Calculated properties

Calculations on 413 MAX phase Ti4AlN3 (+3% biaxial strain in the (10-10) plane) with LDA+U yield a volume of 11.5 Å³ per atom. In the lab, unstrained Ti4AlN3 (P63/mmc) shows a volume of 11.33 Å³/atom (diffraction).

With rVV10, we obtain for ZrMo2Se4Te2 (Cm) (-1.5% biaxial strain in the (010) plane) a volume of 24.1 Å³ per atom.

Calculations on ZnCN2 (R-3m) with rev-vdW-DF2 yield a volume of 10.7 Å³ per atom. As measured, ZnCN2 (I-42d) has a volume of 13.16 Å³/atom (293 K, diffraction).

Calculations on IrCu (Pm-3m) with PBEsol yield a volume of 12.7 Å³ per atom.

Calculations on RhCu7 (P-6m2) (at 2.5 GPa) with r2SCAN yield a volume of 12.8 Å³ per atom.

With HSEsol, we obtain for RhNiCu3Al5 (P4mm) (+2% biaxial strain in the (100) plane) a volume of 12.8 Å³ per atom.

Calculations on CuPdSn6 (R-3) with PBEsol yield a volume of 23.3 Å³ per atom.

Calculations on AgCd2AlSe4 (Pmm2) with r2SCAN yield a volume of 27.0 Å³ per atom.

With LDA, we obtain for RuAgPtNiAl4 (Pmmm) a volume of 13.3 Å³ per atom.

Calculations on ZrSe3 (Cmcm) with r2SCAN+D3(BJ) yield a volume of 24.3 Å³ per atom. In experiments on ZrSe3 (P21/m), the volume is 23.74 Å³/atom (diffraction).

Calculations on ZrMo7 (P4/mmm) with r2SCAN yield a volume of 16.3 Å³ per atom.

With HSE06, we obtain for Ba2TiSnO6 (Pmm2) a volume of 13.4 Å³ per atom.